Computed values

- Fe2SeS2 in R-3m: r2SCAN+rVV10 calculated band gap 0.15 eV
- MgZnMo2N4 in P-3m1: HSE06 hybrid DFT calculated band gap 1.20 eV
- PtSi3 in I4mm: r2SCAN meta-GGA calculated band gap 0.00 eV
- Sr6BiFe(BO3)6 in R-3: r2SCAN+U calculated band gap 2.39 eV
- LiCa3RuO6 in R-3c: HSE06 hybrid DFT calculated band gap 2.89 eV
- YbCrSb in P4/nmm: HSE06 hybrid DFT calculated band gap 0.00 eV
- YPON2 in Pnma: r2SCAN meta-GGA calculated band gap 1.53 eV
- K4LiInSn3 in Cc: HSE06 hybrid DFT calculated band gap 0.95 eV
- GaCl2F in P-1: r2SCAN+rVV10 calculated band gap 3.24 eV
- NiSc2O4 in P-1: r2SCAN+U calculated band gap 3.38 eV
- Sn3Se7 in P-3m1: r2SCAN+rVV10 calculated band gap 0.62 eV
- BiI3-type AsI3: r2SCAN meta-GGA calculated band gap 2.44 eV; vs experiment: band gap = 2.31 eV (90 K, indirect, optical absorption)
- Cs4PtAu2 in I-42d: HSEsol calculated band gap 2.00 eV
- CaCoCrWSe6 in P-1: r2SCAN meta-GGA (remark: without spin-orbit coupling) calculated band gap 0.06 eV
- NiO in P6_3/mmc: HSE06 hybrid DFT calculated band gap 4.38 eV; vs experiment: NiO (Fm-3m): optical gap = 3.8 eV (at an unstated temperature, by optical reflectance)
- Sr3Nb2As4 in P-4m2: r2SCAN meta-GGA calculated band gap 0.00 eV
- Ca2La3Ge5 in P2_1/c: r2SCAN meta-GGA calculated band gap 0.00 eV
- Ag3PtSbTe4 in P2_1/c, no spin: r2SCAN+rVV10 calculated band gap 0.00 eV
- SrLa2ZnO5 in C2/m: r2SCAN meta-GGA calculated band gap 2.94 eV
- AgBi2GaO5 in P-1: r2SCAN+rVV10 calculated band gap 1.55 eV
- Th2Fe2In in P-6m2: r2SCAN meta-GGA calculated band gap 0.00 eV
- BiAuHfTe4 in Pnma: r2SCAN+rVV10 calculated band gap 0.58 eV
- Cr6Se2S7 in Cc: HSE06 hybrid DFT calculated band gap 0.00 eV
- Y2MgZrO6 in R3: HSE06 hybrid DFT calculated band gap 6.16 eV